Calculated properties

We ran HSE06 on the Ag7Cu2(100) surface (space group P-1) (4.8 Å thick film) (remark: doubtful: a label or description may not fit the structure that was computed) and found that its electronic density of states near the Fermi level (within about 0.2 eV) is 0.263 states/eV per atom.
We ran LDA on MgPdGa (space group P-62m) and found that its electronic density of states near the Fermi level (within about 0.2 eV) is 0.360 states/eV per atom.
When Cu substituting for Zn in orthorhombic ZnSiN2 (space group Pna21) (1 in 8) is calculated with DSH (remark: doubtful), the computed largest spacing between adjacent energy levels near the Fermi level is 5.045 eV.
When the IrRhZnSn(110) surface (space group F-43m) (4.4 Å thick film) is calculated with TM, the work function Φ is 4.79 eV.
We ran optPBE-vdW on the (110) surface of SrLa5In4 (space group P4/mmm) (8.3 Å film) and found that its work function Φ is 3.24 eV.
We ran MS0 on an iridium substitutional on cadmium in orthorhombic CdP2 (on 1 of 16 sublattice sites) and found that its computed largest spacing between adjacent energy levels near the Fermi level is 0.924 eV and its computed electronic gap between occupied and empty levels is 0.000 eV. In the lab, undoped CdP2 (phase not stated) shows a band gap of 1.93 eV (approximate).
When In2AlP2As (space group P3m1) is calculated with HSE06, the computed largest spacing between adjacent energy levels near the Fermi level is 1.369 eV and the computed electronic gap between occupied and empty levels is 1.369 eV.
We ran LDA on a calcium substitutional on magnesium (2-fold site) in BaMg5Au2 (space group Immm) (on 1 of 20 sublattice sites) and found that its electronic density of states near the Fermi level (within about 0.4 eV) is 0.553 states/eV per atom.
When a fluorine substitutional on nitrogen (3-fold site) in W2N3 (space group P63/mmc) (on 1 of 24 sublattice sites) is calculated with LDA, the electronic density of states near the Fermi level (within about 0.4 eV) is 0.365 states/eV per atom.
When delafossite CuGaO2 (space group R-3m) is calculated with PBEsol+U, the computed largest spacing between adjacent energy levels near the Fermi level is 0.907 eV and the computed electronic gap between occupied and empty levels is 0.907 eV. When it is measured, the band gap is 2.55 eV (powder, optical absorption).
When a neutral tin-site vacancy (site 3 of 6) in Sn2GeSi (space group Pm) (supercell size: 24 atoms, reference: pure elements) is calculated with r2SCAN, the ΔEf is 1.86 eV.
When La substituting for Mo in MoN (space group P3m1) (1 in 18) is calculated with r2SCAN, the unit-cell parameter a is 2.890 angstrom, the cell parameter along the c axis is 2.914 angstrom, the average distance from the dopant site to its 6 nearest neighbors is 2.407 angstrom and the change in average atomic volume is 4.609 %.
We ran PBEsol on Ti substituting for V in CaV2O6 (space group C2/c) (1 in 8) (remark: doubtful) and found that its computed largest spacing between adjacent energy levels near the Fermi level is 2.979 eV.
We ran HSE06 on YLu3W4N12 (space group C2) and found that its mean nearest-neighbour (NN) distance of yttrium for a coordination number of 6 is 2.366 angstrom and its mean nearest-neighbour (NN) distance of lutetium for a coordination number of 6 is 2.363 angstrom.
We ran HISS on a molybdenum substitutional on zinc in cubic ZnTe (on 1 of 16 sublattice sites) and found that its computed electronic gap between occupied and empty levels is 2.189 eV.
We ran r2SCAN+SOC on Nb4TaIr11 (space group P4/mmm) (intermediate defect pair) (remark: doubtful: it includes the strain energy of another functional's geometry) and found that its pair interaction energy (negative = attractive) is -0.287 eV.
When a neutral molybdenum-site vacancy in W2MoGe2Si4 (space group I4mm) (supercell size: 36 atoms, reference: pure elements) is calculated with HSE06 (remark: doubtful: it includes the strain energy of another functional's geometry), the ΔEf is 3.99 eV.
We ran HSE06 on the (010) surface of Sr2CaGa2Ge2 (space group Immm) (4.6 Å film) and found that its work function Φ is 2.69 eV.
We ran PBEsol on the CaB2C2(100) surface (space group I4/mcm) (10.7 Å thick film) and found that its E_surf is 2.56 J m-2.
When LaAuSi (space group P63/mmc) is calculated with PBEsol, the bulk modulus B0 is 97 GPa.
We ran rVV10 on Hf4Se5S3 (space group Pm) and found that its hole conductivity effective mass (directional harmonic mean) is 0.288 m_e, its GH is 19.09 GPa, its polycrystalline Young's modulus (Hill) is 48.71 GPa, its mixing energy relative to HfS2 and HfSe2 in the R-3m structure is 3.084 meV atom⁻¹ and its polycrystalline Poisson's ratio ν (Hill average) is 0.276.
We ran OFR2 on the TiCu8(100) surface (space group I4/mmm) (7.7 Å thick film) and found that its work function Φ is 4.57 eV.
When Ti3V3Pt2 (space group R32) is calculated with vdW-DF-cx, the electronic density of states near the Fermi level (within about 0.4 eV) is 0.879 states/eV per atom and the mixing energy relative to Ti3Pt and V3Pt in the Pm-3n structure is -23.93 meV atom⁻¹.
We ran r2SCAN on Nb6Zn2MgIn3 (space group I4mm) and found that its mass per unit volume is 8.086 g/cm³, its nearest-neighbor distance averaged over all atoms is 2.846 angstrom, its unit-cell parameter a is 4.101 angstrom, its cell parameter along the c axis is 25.81 angstrom, its mean nearest-neighbour (NN) distance of indium for a coordination number of 12 is 3.008 angstrom and its mean nearest-neighbour (NN) distance of magnesium for a coordination number of 12 is 3.014 angstrom.
When Al3GaN4 (space group I-42m) is calculated with MACE-MPA-0 (machine-learned potential), the cell volume per atom is 10.9 A^3/atom.
We ran r2SCAN-L on Hf substituting for Sb in Bi2Sb2STe5 (space group P-1) (1 in 6) (remark: doubtful: it includes the strain energy of another functional's geometry) and found that its substitution energy E_sub is -2.58 eV.
We ran rev-vdW-DF2 on Ti4GaSn (space group P-6m2) and found that its computed Eg is 0.00 eV.
When a hafnium substitutional on cadmium in stannite Cu2CdSiTe4 (space group I-42m) (on 1 of 4 sublattice sites) is calculated with r2SCAN+rVV10 (remark: doubtful: it includes the strain energy of another functional's geometry), the substitution energy E_sub is 1.07 eV.
We ran OFR2 on the (110) surface of AgCl (space group P42/mnm) (22.5 Å film) (remark: doubtful: the cells may differ in a second way, such as a distortion that only some of them made, so their differences needn't come from the stated change) and found that its CBM depth below vacuum is 4.67 eV. When AgCl (Fm-3m) is measured, the electron affinity is 3 eV.
We ran PBEsol on a neutral oxygen interstitial defect in Pd5Si (space group Cmcm) (36-atom host supercell, Pd-rich regime) and found that its ΔEf is 0.88 eV.
When a silver substitutional on tin in NiAs-type SnCu (on 1 of 16 sublattice sites) is calculated with HSE06, the electronic density of states near the Fermi level (within about 0.4 eV) is 0.269 states/eV per atom.
When the RbSbS2(010) surface (space group P-1) (9.2 Å thick film) is calculated with HSE06, the ionization potential (IP) is 5.43 eV.